First-principles data

## (100) ordered In0.4Ga0.6As surface (Imm2), film thickness 6.3 Å
PBE results
E_vac − E_CBM: 4.52 eV

## (111) CaF2-type CoSi2 surface, film thickness 9.2 Å
PBEsol results
γ_surf: 1.77 J m⁻²

## (110) CoNi3B2 surface (Fmm2), film thickness 7.2 Å
PBEsol results
DOS within ~0.2 eV of EF: 0.888 states/eV per atom
spin polarization P close to the Fermi level: -30.76 %
maximum atom-resolved spin moment: 0.976 μ_B

## (11-20) ordered InGa0.5Al0.5O3 surface (R-3), film thickness 5.3 Å
PBE results
IP: 6.41 eV

## HfO2 (P42/nmc), (100) surface, 9.0 Å film
PW91 results
E_vac − E_CBM: 1.78 eV
measured: HfO2 (phase not stated): electron affinity = 2.7 eV

## Mg2CdZn3S6 (P3m1), Cu-for-Mg substitution (site 2 of 2), on 1 of 6 sublattice sites
PBE results
lattice constant a: 3.940 Å
c-axis length: 19.48 Å
average distance from the dopant site to its 4 nearest neighbors: 2.324 Å
volume change per atom: -1.334 %

## Ta2Se4S (Cm)
vdW-DF-cx results
calculated E_gap: 0.00 eV

## RuO2, (100) thin film, ~11 Å thick
PBE results
DOS within ~0.2 eV of EF: 0.592 states/eV per atom

## B2 RuAl (Pm-3m)
r2SCAN results
lattice constant a: 2.983 Å
measured: a = 2.992 Å (diffraction)

## GaPO4 (I-4), neutral P self-interstitial, supercell of 30 atoms
r2SCAN results
calculated largest gap near EF: 2.032 eV
calculated HOMO-LUMO energy gap ΔEHL: 1.549 eV
measured: undoped GaPO4 (P3121): band gap = 7.1 eV

## ordered Na0.5Li0.5TaO3 (R3)
MACE-MPA-0 (machine-learned potential) results
C44: 19.72 GPa
maximum zone-centre vibrational frequency of the computational cell: 791.8 1/cm
Poisson's ratio (Hill): 0.281
vL (polycrystal): 4.298 km s⁻¹
S-wave velocity of the polycrystalline material: 2.372 km s⁻¹
Debye temperature from elastic constants: 338.9 K

## (010) CoPtCu5 surface (Cm), film thickness 5.2 Å
PBEsol results
mean nearest-neighbor separation: 2.396 Å
distance between the top and bottom atomic planes of the slab: 3.844 Å
shortest interatomic distance d_min: 2.230 Å